DFT results

formula  symmetry  case  functional  remark  calculated widest gap in the density of states around E_F [eV]  calculated HOMO-LUMO energy gap ΔE_HL [eV]  observed
Sr2ZrSnO6  P21/c  Bi substituting for Sn, 1 in 4  PBEsol  -  1.816  0.000  -
KMnCO3F  P-6c2  Cr substituting for Mn, 1 in 6  r2SCAN+rVV10  not the ground state  1.903  1.903  -
hexagonal Ga2S3  P61  -  PBEsol  -  1.741  1.741  Ga2S3 (monoclinic, Cc): band gap 3.05 eV (single crystal, 300 K, thermoreflectance)
orthorhombic digallium triselenide  #44  -  DD-PBE0  -  1.548  1.548  Ga2Se3 (β, Cc): band gap 2.04 eV (77 K, indirect, electroabsorption)
CsLaTe2  P63/mmc  Bi substituting for Te, 6.25% Bi  PBEsol  doubtful: the moment doesn't fit the electron count, so bands are partly filled on this k-mesh  0.997  0.000  -
rhombohedral La3O3Se  #148  neutral Vac_O, cell size N_atoms = 28  HSE06  -  2.326  0.532  -
InGa2AlP4  Amm2  -  HSEsol  -  2.027  2.027  -
BaZrWN4  P21/m  -  HSE06  -  2.856  2.856  -